Cs₂Na₂Sb₂O₅ (Cm), (010) biaxial strain, ε = +2% by HSE06@PBE → calculated lowest direct bandgap 3.910 eV
SnSi₃O₈ (C2) by LAK → calculated lowest direct bandgap 4.236 eV
LiInTe2 (I-42d), on the lattice of LiGaTe2 by PBE0@PBE → calculated lowest direct bandgap 3.107 eV; vs expt.: unstrained LiInTe2 (chalcopyrite, I-42d): band gap = 1.46 eV
Al₂TeSe (R3m) by HSE06@PBE → calculated lowest direct bandgap 2.015 eV
Mg₃SSe₂ (P3m1) by PBE → calculated lowest direct bandgap 2.590 eV
Y₂GeSiO₇ (Cm) by HSE06@PBE → calculated lowest direct bandgap 6.168 eV
AlInGa₂O₆ (P3̄m1) by GW (G0W0@PBE) → calculated lowest direct bandgap 3.876 eV
GaAlSb₂ (P3m1), uniaxial [11̄00] strain of +1.5%, laterally clamped by HSE06@PBE → calculated lowest direct bandgap 0.672 eV
BiSb (R3m) by HSE03 (remark: doubtful: the gap is so narrow that the bands may be crossed or inverted) → calculated lowest direct bandgap 0.512 eV
cubic perovskite BaZrO₃, +4.5% (001) biaxial strain, out-of-plane dimension fixed by GW (G0W0@PBE) → calculated lowest direct bandgap 4.488 eV; vs expt.: unstrained BaZrO3 (cubic perovskite, Pm-3m): smallest direct gap = 4.89 eV (UV-visible transmittance)
NaBeSb (P63/mmc), -1.6% biaxial strain in the (0001) plane by WC → calculated lowest direct bandgap 1.452 eV
Sc₂AlN₃ (Immm), (001) biaxial strain, ε = +3% by r²SCANh → calculated lowest direct bandgap 2.784 eV